{"compound": "TiCrN", "space_group": "P3m1, no. 156", "method": "PBEsol", "E_form [eV/atom]": -1.01}
{"compound": "hexagonal Pt2Si", "system": "-2.4% (0001) biaxial strain", "method": "MACE-MPA-0 (machine-learned potential)", "cell volume per atom [A^3/atom]": 14.8, "experimental value": "unstrained Pt2Si (I4/mmm): volume 15.49 Å³/atom (diffraction)"}